Calculations on YZn in Pm$\bar{3}$m (on the lattice of LaZn) with GGA-PBEsol yield a density of states within about 0.2 eV of the Fermi level of 1.128 states/eV per atom and a mean Fermi velocity of 3.208 10⁵ m/s.
With GGA-PBE, we obtain for Ba3Pb3Ta4S16 in C2/m a mean electron mass of 1.00 m_e.
With HSE06@PBE, we obtain for Be$_{2}$LuN$_{2}$Cl in P$\bar{6}$m2 a computed smallest direct gap of 2.909 eV.
With PET-OMat-S (machine-learned potential), we obtain for PbCu$_{2}$O$_{3}$ in Cmmm a bulk modulus of 99 GPa.
With GGA-PBE, we obtain for ordered HgSe$_{0.25}$Te$_{0.75}$ in P3m1 a computed band gap of 0.0 eV.
With PBE+D3(BJ), we obtain for NaLaBiI in P4/mmm a volume of 35 Å³/atom.
Experimentally, unstrained BaZrO3 (cubic perovskite, Pm-3m) has a smallest direct gap of 4.86 eV (UV-visible transmittance). Calculations on cubic BaZrO3 in Pm-3m (+4.5% biaxial strain in the (001) plane, other dimensions held) with HSE06@PBE yield a computed smallest direct gap of 4.944 eV.
With SCAN, we obtain for La$_{2}$ScAlO$_{6}$ in R$\bar{3}$ (-0.8% biaxial strain in the (0001) plane) (remark: doubtful) a hole mass (harmonic mean over directions) of 1.705 m_e.
With r2SCAN+rVV10, we obtain for ordered W$_{0.5}$Mo$_{0.5}$Te$_{2}$ in P$\bar{6}$m2 an elastic constant C33 of 43.93 GPa, an elastic constant C44 of 18.65 GPa and a Poisson's ratio (Hill average) of 0.191.
Calculations on ScAg$_{2}$ in I4/mmm (+0.5% uniaxial strain along [110]) with GGA-PBE yield a mean transverse strain of -0.091 %.
Experiment gives unstrained ScAuSi (P-6m2) a volume of 17.42 Å³/atom (diffraction). With PET-MAD-S 1.6 (machine-learned potential), we obtain for ScAuSi in P$\bar{6}$m2 (-1% biaxial strain in the (0001) plane) a volume of 18 Å³/atom.
With PET-OMat-S (machine-learned potential), we obtain for In3GaAsSb3 in Pmm2 (+1.6% uniaxial strain along [010]) an energy relative to the unstrained cell of 1.519 meV/atom and a uniaxial stress, positive in tension of 0.910 GPa.
Calculations on CsGeClI$_{2}$ in P4/mmm with GW (G0W0 from PBE) yield a computed band gap of 0.7 eV.
Calculations on WMoFeB2 in Cmmm with revPBE yield a net moment of 0.4 μB/atom.
With GGA-PBE, we obtain for an ultrathin sheet of GeBi$_{2}$Te$_{4}$ (-0.5% biaxial strain in its plane) (remark: doubtful) an ionization energy of 4.6 eV.
Experiment gives ZrC (Fm-3m) a bulk modulus of 209 GPa (ultrasonic). With GGA-PBEsol, we obtain for rock salt ZrC in Fm$\bar{3}$m a bulk modulus of 237 GPa.
Measurements on MgGeN2 (Pna21) find a = 5.502, b = 6.625, c = 5.184 Å (293 K, powder XRD, on the paper's own axes). Measurements on unstrained MgGeN2 (Pna21) find a density of 4.41 g/cm³ (X-ray density, X-ray powder diffraction). With GGA-PBEsol, we obtain for orthorhombic MgGeN2 in Pna21 (-0.75% uniaxial strain along [001]) a lattice constant a of 5.505 Å, a lattice constant b of 6.636 Å, a lattice constant c of 5.135 Å, a density of 4.425 g/cm³, a mean distance to the nearest neighbour of 1.911 Å and a shortest distance from Ge to its first shell of neighbours of 1.851 Å.
When unstrained V3Sn (Pm-3n) is measured, the volume is 14.99 Å³/atom (diffraction). Calculations on A15 V$_{3}$Sn in Pm$\bar{3}$n (+0.5% biaxial strain in the (001) plane) with GGA-PBE yield a volume of 15 Å³/atom.
Experimentally, PbSe (Fm-3m) has a smallest direct gap of 0.29 eV (rocksalt, 300 K, direct). Calculations on rock salt PbSe with LAK yield a computed smallest direct gap of 1.004 eV.
As measured, LiH (Fm-3m) has a volume of 8.45 Å³/atom (diffraction). With GGA-PBEsol, we obtain for rock salt LiH a volume of 8 Å³/atom.
Experimentally, unstrained BaTiO3 (Pm-3m) has a band gap of 3.41 eV (thermal gap from high-temperature equilibrium conductivity (above 600 C), conductivity minimum vs PO2). With r²SCAN, we obtain for cubic BaTiO$_{3}$ (+3.6% shear strain between [001] and [110]) a computed smallest direct gap of 2.120 eV.
With AM05, we obtain for Ca$_{3}$ZnF$_{8}$ in Cmmm an energy of formation of -3.6 eV/atom.
In the lab, InP (F-43m) shows a = 5.87 Å (300 K) and a density of 4.79 g/cm³ (cubic). Calculations on zinc-blende InP in F-43m with r²SCAN yield a lattice constant a of 5.907 Å, a density of 4.698 g/cm³, a mean distance to the nearest neighbour of 2.558 Å and a shortest distance from In to another atom of 2.558 Å.
With PBE+U, we obtain for Li$_{2}$Ba$_{3}$V$_{4}$O$_{13}$ in I4/mmm an energy of formation of -2.7 eV/atom.